First-principles data

AM05 gives AgPtF4 (C2/m, #12) a density of states within about 0.2 eV of the Fermi level of 0.849 states/eV per atom. DFT (r2SCAN) predicts that PdCs2S2 (Cmc21, #36) (-1.2% biaxial strain in the (100) plane) has an energy relative to the unstrained cell of 2.119 meV/atom and a mean in-plane stress, positive in tension of -0.865 GPa. hybrid DFT (HSE06) gives MgCu2GeTe4 (I-4, #82) (remark: doubtful: it includes the strain energy of another functional's geometry) a formation energy of -0.39 eV per atom. MACE-MPA-0 (machine-learned potential) predicts that CoTiC2 (P4/nmm, #129) has an elastic constant C11 of 245.9 GPa, an elastic constant C12 of 178.3 GPa, an elastic constant C13 of 60.72 GPa, an elastic constant C33 of 199.8 GPa and an elastic constant C44 of -26.92 GPa. rev-vdW-DF2+U gives GeSnO3 (Pm-3m, #221) a volume of 13.2 Å³ per atom. HSE06+D3(BJ) gives Hf2NbSnS8 (P2/m) (-1% uniaxial strain along [001]) a calculated band gap of 0.00 eV. SCAN0 gives In2Ba3O6 (I4/mmm, #139) a calculated band gap of 3.13 eV. As measured, it has a band gap of 2.8 eV (tetragonal, powder). SG4 gives Ni8VTi (Pmmm, #47) a density of states within about 0.2 eV of the Fermi level of 1.402 states/eV per atom. DFT-PBEsol gives BaCu3O4 (Cmmm) (+2.25% uniaxial strain along [001]) a volume of 15.0 Å³ per atom. Experimentally, unstrained BaCu3O4 (Cmmm) has a volume of 14.97 Å³/atom (diffraction). GW (G₀W₀@PBE) gives zinc-blende hafnium nitride a calculated band gap of 0.00 eV. Experiment gives HfN (Fm-3m) a band gap of 0 eV (a metal, no gap). vdW-DF-cx predicts that LaCoGe (P4/nmm) (spins ferromagnetic) has a magnetic moment of 0.12 μB per atom. PET-MAD-S 1.6 (machine-learned potential) gives Ga3In2N5 (R3m, #160) a bulk modulus of 163 GPa. OFR2 predicts that TiHfAsB (P63mc, #186) has a volume of 15.3 Å³ per atom. WC gives AlTi5 (Cmmm, #65) (remark: doubtful: the average over energy may be far from the value at the Fermi level itself, and can even change the other way) a density of states within about 0.2 eV of the Fermi level of 1.307 states/eV per atom. hybrid DFT (HSE06) gives Pb4Sn3S2Te5 (Cm) a calculated smallest direct gap of 0.428 eV. HSE06+BSE gives CsNaBr2 (P4/nmm) (+0.75% biaxial strain in the (001) plane) a refractive index at 589 nm with excitons of 1.827. DFT (r2SCAN) predicts that FeCuLuBaO5 (P4mm, #99) (remark: not the ground state) has a magnetic moment of 0.54 μB per atom. DFT (r2SCAN) gives Hf3Si2N (P-3m1) (remark: doubtful: it relaxed to a cell whose proportions differ from the given one's by over 8%) a calculated band gap of 0.00 eV. optPBE-vdW predicts that Bi2IrBa (Cmcm, #63) has a density of states within about 0.2 eV of the Fermi level of 0.493 states/eV per atom. EAM (force field) gives Cu2MoTi3 (P-3m1, #164) a lowest optical phonon at the zone centre (negative if imaginary) of 88.88 cm⁻¹. PET-MAD-S 1.6 (machine-learned potential) predicts that HgPbS2 (I-42d, #122) has a formation energy of -0.33 eV per atom. MVS gives hafnium oxide (Pa-3, #205) (on the lattice of PtO2) (remark: doubtful) a hole mass (harmonic mean over directions) of 1.000 m_e. DFT (r2SCAN) gives ZnAgRhY3Mg3 (P-6, #174) a volume of 22.3 Å³ per atom. DFT-PBEsol gives GaAlIn8As10 (Cm, #8) (-1% uniaxial strain along [010]) an energy relative to the unstrained cell of 0.594 meV/atom and a uniaxial stress, positive in tension of -0.660 GPa. HSE06+BSE predicts that AgLi2IrH6 (P-3m1) (+0.5% biaxial strain in the (0001) plane) has a binding energy of the lowest direct exciton of 0.525 eV, an energy of the lowest bright exciton of 3.270 eV and a refractive index at 589 nm with excitons of 2.182. MACE-MPA-0 (machine-learned potential) gives Ga2In3As5 (I-4m2, #119) a volume of 27.4 Å³ per atom. hybrid DFT (HSE06) predicts that PtLaSi2 (Cmcm, #63) has a calculated band gap of 0.00 eV. WC gives TlSe-type InGaSe2 (I4/mcm) (started as I4/mcm) a volume of 25.3 Å³ per atom. DFT (r2SCAN) predicts that Nb3TaAs2P2 (C2, #5) has a volume of 16.7 Å³ per atom. MS2 gives Rh2Sr2GeSi (P4mm, #99) (-2% biaxial strain in the (001) plane) a density of states within about 0.2 eV of the Fermi level of 0.511 states/eV per atom. DFT (r2SCAN) predicts that double perovskite cesium sodium indium chloride (remark: doubtful) has a hole mass (harmonic mean over directions) of 1.708 m_e. DFT-PBEsol predicts that Ga2AlIn3P3Sb3 (P31m, #157) (P31m order with 67% unlike pairs) has a volume of 27.0 Å³ per atom.